DFT results

[PET-OMAD-S (machine-learned potential)] LaSc2Al3N6 in P3m1: bulk modulus = 198 GPa
[PBEsol] CuInSn in P2/m: bulk modulus = 63 GPa
[PBEsol] K5H4Cl in Immm: bulk modulus = 15 GPa
[HSE06] PdNiIn2 in Fm-3m: bulk modulus = 131 GPa
[PBEsol] Pt4Al3Ga in Im-3m: bulk modulus = 201 GPa
[rev-vdW-DF2] Li3Cl2At in Imm2: bulk modulus = 20 GPa
[PET-OMat-S (machine-learned potential)] Hf2P2TeSe in Imm2: bulk modulus = 89 GPa
[WC] Cs2CdH4 in I4/mmm: bulk modulus = 18 GPa
[PBEsol] Zr2Co in I4/mmm: bulk modulus = 130 GPa; vs measured: Zr2Co (tetragonal CuAl2-type, I4/mcm): bulk modulus = 100 GPa (303 K, high-pressure synchrotron XRD)
[PBEsol] TaV5 in P-3m1: bulk modulus = 196 GPa
[PET-OMat-S (machine-learned potential)] CaCoS2O8 in C2/m: bulk modulus = 59 GPa
[HSE06] RhAl3 in P63/mmc: bulk modulus = 150 GPa
[MACE-MPA-0 (machine-learned potential)] Ba10InGa in I4/mmm: bulk modulus = 13 GPa
[MACE-MPA-0 (machine-learned potential)] Ba3Ca2SnS6 in C2: bulk modulus = 39 GPa
[MACE-MPA-0 (machine-learned potential)] Ag3InGa2O6 in C2/m: bulk modulus = 122 GPa
[PBEsol] Mg3Zn4O7 in R3m: bulk modulus = 133 GPa